DFT results

NaBaP<sub>3</sub>O<sub>9</sub> (space group P2<sub>1</sub>2<sub>1</sub>2<sub>1</sub>) by HSE06 → a-axis length 5.853 Å, unit-cell edge length b 11.160 Å; vs measured: a = 5.785, b = 11.055, c = 12.278 Å (diffraction, on the paper's own axes)
natalyite (NaVSi<sub>2</sub>O<sub>6</sub>) by r2SCAN+rVV10 → a-axis length 9.623 Å, unit-cell edge length b 8.670 Å, c-axis length 5.274 Å, unit cell parameter beta 106.39 °; vs measured: a = 9.634, b = 8.741, c = 5.296 Å (on the paper's own axes)
CeN (space group Fm-3m) by PBE → a-axis length 5.053 Å; vs measured: a = 5.044 Å (B1)
CsSbSe2 (space group P21/c) by r2SCAN → a-axis length 7.853 Å, unit-cell edge length b 10.291 Å, c-axis length 7.496 Å, unit cell parameter beta 102.22 °
pseudowollastonite-type SrSiO<sub>3</sub> by LAK → a-axis length 12.378 Å, unit-cell edge length b 7.173 Å, c-axis length 10.943 Å, unit cell parameter beta 111.55 °; vs measured: a = 12.305, b = 7.129, c = 10.861 Å (single crystal, single-crystal diffraction, on the paper's own axes)
Zn2GeO4 (space group R-3) by r2SCAN+D4 → a-axis length 14.206 Å, c-axis length 9.497 Å; vs measured: a = 14.233, c = 9.526 Å (undoped, XRD Rietveld refinement)
Ti<sub>2</sub>Ga (space group P6<sub>3</sub>/mmc) by vdW-DF-cx → a-axis length 4.483 Å, c-axis length 5.393 Å; vs measured: a = 4.51 Å (NiAs type)
W5B21 (space group P63/m) by vdW-DF-cx → a-axis length 8.991 Å, c-axis length 6.340 Å
tetragonal BaC<sub>2</sub> by revTPSS → a-axis length 4.368 Å, c-axis length 7.244 Å; vs measured: a = 4.4, c = 7.04 Å (CaC2 type)
hexagonal P4O10 (space group R3c) by r2SCAN → a-axis length 10.610 Å, c-axis length 13.567 Å; vs measured: a = 10.29, c = 13.35 Å
tetragonal TlS (space group I4/mcm) by AM05 → a-axis length 7.823 Å, c-axis length 6.845 Å; vs measured: a = 7.79, c = 6.79 Å (tetragonal)
Ba<sub>3</sub>Cr<sub>2</sub>O<sub>8</sub> (space group R-3m) by revPBE → a-axis length 5.881 Å, c-axis length 21.677 Å; vs measured: a = 5.742, c = 21.387 Å (rhombohedral R-3m, hexagonal axes, 300 K, hexagonal setting, powder neutron diffraction)
fluorite-type TbO<sub>2</sub>, valence configuration includes 4f by PBE+U → a-axis length 5.394 Å; vs measured: a = 5.21 Å (CaF2 type (C1))
Ni<sub>2</sub>TiAl (space group Fm-3m) by BEEF-vdW → a-axis length 5.916 Å; vs measured: a = 5.872 Å (Cu2MnAl type)
NH<sub>6</sub>AsO<sub>4</sub> (space group I-42d) by vdW-DF-cx → a-axis length 7.593 Å, c-axis length 7.867 Å; vs measured: a = 7.7, c = 7.716 Å (tetragonal, paraelectric, 293 K)
α-MgH<sub>2</sub> (space group P4<sub>2</sub>/mnm) by PBE → a-axis length 4.517 Å, c-axis length 3.013 Å; vs measured: a = 4.517, c = 3.021 Å (diffraction)
CsSc(SeO<sub>3</sub>)<sub>2</sub> (space group Pnma) by HSEsol → a-axis length 17.573 Å, unit-cell edge length b 5.579 Å, c-axis length 6.961 Å; vs measured: a = 17.48, b = 5.604, c = 6.992 Å (298 K, diffraction, on the paper's own axes)
Tb<sub>4</sub>GaSbS<sub>9</sub> (space group Aea2) by r2SCAN0 → a-axis length 13.498 Å, unit-cell edge length b 13.870 Å, c-axis length 14.119 Å; vs measured: a = 13.53, b = 13.85, c = 14.05 Å (293 K, diffraction, on the paper's own axes)
Sc<sub>2</sub>Co (space group I4/mcm) by AM05 → a-axis length 6.222 Å, c-axis length 5.547 Å; vs measured: a = 6.377, c = 5.618 Å (X-ray diffraction)
K<sub>2</sub>Mg(CO<sub>3</sub>)<sub>2</sub> (space group R-3m) by BLYP → a-axis length 5.232 Å, c-axis length 18.165 Å; vs measured: a = 5.154, c = 17.288 Å (single crystal, synchrotron single-crystal XRD)
demicheleite-(Cl) (BiSCl) by r2SCAN → a-axis length 7.937 Å, unit-cell edge length b 4.012 Å, c-axis length 10.180 Å; vs measured: a = 7.75, b = 3.994, c = 9.976 Å (powder X-ray diffraction, on the paper's own axes)
Na<sub>2</sub>In<sub>2</sub>GeS<sub>6</sub> (space group Cc) by vdW-DF3-opt2 → a-axis length 12.196 Å, unit-cell edge length b 7.774 Å, c-axis length 12.335 Å, unit cell parameter beta 109.17 °; vs measured: a = 12.165, b = 7.821, c = 12.236 Å (single crystal, 293 K, single-crystal X-ray diffraction, on the paper's own axes)
CsBi<sub>4</sub>Te<sub>6</sub> (space group C2/m) by AM05 → a-axis length 51.861 Å, unit-cell edge length b 4.394 Å, c-axis length 14.512 Å, unit cell parameter beta 100.96 °; vs measured: a = 51.92, b = 4.402, c = 14.512 Å (single crystal, 293 K, single-crystal X-ray diffraction, on the paper's own axes)
fluorite-type SrCl<sub>2</sub> (space group Fm-3m) by r2SCAN → a-axis length 6.992 Å; vs measured: a = 6.99 Å (CaF2 type)